Calculations on a neutral O vacancy in MnHfO3 in R3c (40-atom cell) with DFT (LDA) yield a mean outward relaxation of the nearest neighbours around the defect of -0.056 angstrom and a greatest distance moved by any host atom of 0.102 angstrom. With PBE+D3(BJ), we obtain for an atomically thin sheet of ordered In0.5Ga0.5Se in P3m1, trigonal (2 layers thick) an E_vac − E_CBM of 4.61 eV. Calculations on the (010) surface plane of ordered W0.5Mo0.5Si2 in Cmmm, orthorhombic (film thickness 15.6 Å) with DFT-PBEsol yield a vacuum work function of 4.49 eV. With DFT-PBEsol, we obtain for the (110) surface plane of LiAg2Cd in P4/mmm, tetragonal (film thickness 9.1 Å) a N(E) within ~0.2 eV of E_F of 0.388 states/eV per atom. Calculations on Cl_O (site 3 of 3) in a sheet of SbAsO4 (1-in-16 replacement) with HSE06@PBE (remark: doubtful) yield an E_vac − E_CBM of 4.52 eV. Calculations on the (010) surface of Ag3SnP7 in P21/m (16.5 Å film) with r²SCAN+D3(BJ) yield an E_vac − E_CBM of 4.92 eV. With WC, we obtain for the (110) surface plane of zinc-blende CdSe (film thickness 11.0 Å) a calculated smallest valence-to-conduction band gap at the same k-point of 1.170 eV. When bulk CdSe (zincblende, F-43m) is measured, the band gap is 1.7 eV (300 K). With HSE06+D3(BJ), we obtain for B2AlAsSb2 in P3m1, trigonal a calculated energy band gap of 1.22 eV. With PET-OMat-S (machine-learned potential), we obtain for In2GaSbAs2 in P3m1 an average volume per atom of 30.0 Å^3/atom. Calculations on the (11-20) surface of NiCoO2 in R-3m (4.2 Å film) with DFT-PBEsol yield an average nearest-neighbour interatomic distance of 1.781 angstrom, a slab thickness d between the centres of the outermost atoms of 2.712 angstrom and a closest atom–atom distance of 1.761 angstrom. Calculations on the (11-20) surface plane of TlInS2-III in P63/mmc, hexagonal (film thickness 3.8 Å) with PET-OMAD-S (machine-learned potential) yield a surface energy of 0.22 J/m2. Calculations on ordered Si0.5Ge2.5N4 in Pm, monoclinic with HSEsol yield a calculated largest spacing between adjacent energy levels near the Fermi level of 4.071 eV and a calculated HOMO-LUMO energy gap ΔE_HL of 4.071 eV. Calculations on HfGeSi4N8 in P1, triclinic with PET-MAD-S 1.6 (machine-learned potential) yield a bulk elastic modulus of 209 GPa. With DFT-PBE, we obtain for BaTaO3 in Pm-3m, cubic a N(E) within ~0.4 eV of E_F of 0.236 states/eV per atom. Calculations on Li2Ga2S3O in Pc with SevenNet-0 (machine-learned potential) yield an average volume per atom of 17.9 Å^3/atom. With PBE+D3, we obtain for Mg2CdZn2CuO6 in Cm, monoclinic a calculated energy band gap of 0.00 eV. Calculations on the (11-20) surface of WC-type NbN in P-6m2 (8.8 Å film) with PW91 yield a vacuum work function of 4.11 eV. Experiment gives NbN (phase not stated) a work function of 3.92 eV. Calculations on a neutral Zn vacancy (site 2 of 2) in Zn2SnGeN4 in Pc (32-atom cell) with DFT-PBE yield a net magnetic moment of the simulation cell (spin only) of 2 Bohr magnetons and a maximum atom-resolved spin moment of 0.292 Bohr magnetons. With rev-vdW-DF2, we obtain for the (010) surface plane of monoclinic NbTe2 in C2/m, monoclinic (film thickness 3.6 Å) a calculated energy band gap of 0.00 eV. In experiments on bulk NbTe2 (C2/m), the band gap is 0 eV (a metal, no gap). With DFT (LDA), we obtain for the (110) surface plane of HfTaC2 in P4/mmm, tetragonal (film thickness 9.0 Å) a surface energy of 2.01 J/m2. Calculations on Br_Te (next to 6 Ge) in Ge2As2Te5 in P-3m1, trigonal (1-in-20 replacement) with MACE-MPA-0 (machine-learned potential) (remark: doubtful: it includes the strain energy of another functional's geometry) yield a ΔE_sub of -0.44 eV. Calculations on Zr4As5P3 in Pm with PET-OMat-S (machine-learned potential) yield an average volume per atom of 18.4 Å^3/atom. Calculations on the (100) surface plane of HfSnO4 in Cmmm, orthorhombic (film thickness 10.2 Å) with PW91 (remark: doubtful: it includes the strain energy of another functional's geometry) yield a surface energy of 0.99 J/m2. Calculations on a (100) slab of VO2 (~9 Å thick) with DFT-PBE yield a lattice constant a of 2.842 angstrom, a unit-cell edge length b of 4.584 angstrom, an average nearest-neighbour interatomic distance of 1.843 angstrom and a thickness t measured between outermost atomic centres of 8.852 angstrom. With DFT (r2SCAN), we obtain for the (001) surface plane of CaI2 in Pnnm, orthorhombic (film thickness 6.8 Å) a VBM depth below vacuum of 6.10 eV. Calculations on the (11-20) surface plane of KO3Br in R3m, rhombohedral (film thickness 11.8 Å) with DFT (r2SCAN) yield an average nearest-neighbour interatomic distance of 1.882 angstrom, a slab thickness d between the centres of the outermost atoms of 10.79 angstrom and a closest atom–atom distance of 1.657 angstrom. Calculations on Sb_S in BaS in I4/mmm, tetragonal (+1% equibiaxial strain parallel to (001), Sb doping level 25%) with PBE+D3(BJ) yield a calculated largest spacing between adjacent energy levels near the Fermi level of 0.718 eV and a calculated HOMO-LUMO energy gap ΔE_HL of 0.000 eV. In the lab, undoped BaS (Fm-3m) shows a band gap of 3.78 eV. With PBEsol+D3, we obtain for neutral P_As (site 3 of 3) in ordered GaAs0.75P0.25 in Cm, monoclinic (32 atoms per supercell) a calculated largest spacing between adjacent energy levels near the Fermi level of 0.775 eV and a calculated HOMO-LUMO energy gap ΔE_HL of 0.775 eV. Experiment gives GaAs0.75P0.25 (alloy, F-43m) a band gap of 1.72 eV (film, photoluminescence). With DFT (r2SCAN), we obtain for Sn_Ti (site 2 of 3) in ordered Hf0.25Ti0.75O2 in P2, monoclinic (1-in-6 replacement) (remark: doubtful) a ΔE_sub of 4.49 eV. With PBE+D3(BJ)+U, we obtain for ordered CdS0.5Se0.5 in P-4m2, tetragonal a calculated energy band gap of 0.70 eV. Calculations on HfSeTe in P3m1, trigonal with MS2 yield a N(E) within ~0.2 eV of E_F of 0.200 states/eV per atom and a Fermi-surface average of v_F of 4.138 10⁵ m/s. Calculations on CsKPdBr4 in Pmmm with DFT (r2SCAN) yield a calculated energy band gap of 1.55 eV.